Computed values

Crystal, Symmetry, System, Theory, Volume per atom [A^3/atom], observed
GaAl3N4, P-4m2, -3.6% biaxial strain in the (110) plane, PBEsol+D3(BJ), 10, -
HfZrTi2S8, P422, -, MACE-MPA-0 (machine-learned potential), 20, -
NbWSi4, Cmmm, -, MACE-MPA-0 (machine-learned potential), 14, -
TiTaSiGe, Pmm2, +1% uniaxial strain along [010], PBEsol, 16, -
ordered TiSi0.5Ge0.5, Pmmm, +1% biaxial strain in the (001) plane, LDA, 15, -
Cu2S, I41/amd, -, PET-MAD-S 1.6 (machine-learned potential), 15, Cu2S (P43212): volume = 15.02 Å³/atom (diffraction)
3C-SiC, F-43m, -, PBEsol, 10, volume = 10.35 Å³/atom (diffraction)
PtPdNi2, C2/m, -1% uniaxial strain along [100], PBEsol, 13, -
BaCaHf2O6, P4/mmm, -, r2SCAN, 14, -
rutile MnO2, -, -, PBEsol, 9, volume = 9.21 Å³/atom (diffraction)
LuInO3, C2/m, -, WC, 14, -
InGaAlN3, P3m1, -, PET-MAD-S 1.6+D3(BJ) (machine-learned potential), 12, -
B1 ScN, -, -1.2% uniaxial strain along [110], PBE, 11, unstrained ScN (Fm-3m): volume = 11.39 Å³/atom (diffraction)
InAuO, Cmme, at 12 GPa, PBE, 17, -
NbSiC2, P3m1, -, PBE, 12, -
Pb2TiHfO6, P4/mmm, -, WC, 13, -
ordered InSb0.5As0.5, F-43m, -, PET-OMat-S (machine-learned potential), 33, -
CdZnSeTe, P3m1, -, PBEsol, 28, -
Al2NP, P3m1, -, LDA, 13, -
CeAgSn, P63mc, -, SevenNet-l3i5 (machine-learned potential), 26, -
SnGeSi2O8, Pmmm, +1.6% uniaxial strain along [010], PBEsol, 10, -
simple cubic Bi, Pm-3m, -, PBEsol, 33, Bi (R-3m): volume = 35.38 Å³/atom (diffraction)
ordered W0.5Mo0.5O3, Cmmm, at 15 GPa, PBEsol, 14, -
ordered Hf0.25Ti0.75N, P4/mmm, +1% biaxial strain in the (001) plane, SevenNet-0 (machine-learned potential), 10, -
ordered W0.25Mo0.75Te2, P-6m2, -2.4% biaxial strain in the (0001) plane, rev-vdW-DF2, 24, -
zinc-blende SiGe, F-43m, -, MACE-MPA-0 (machine-learned potential), 22, -
BiIr2NbS8, Pmn21, -, PET-MAD-S 1.6+D3(BJ) (machine-learned potential), 20, -
Ge9SnSi2, Cm, +1.5% uniaxial strain along [010], r2SCAN, 23, -
Na4SiCS6, C2, -, PET-OMat-S+D3(BJ) (machine-learned potential), 21, -
Sc2AlBi3, P-6m2, -, PBEsol, 27, -
Mn2GeO5, Cmc21, -, PBE+U, 11, -
GaAl2NP2, I-4m2, -, PBE, 17, -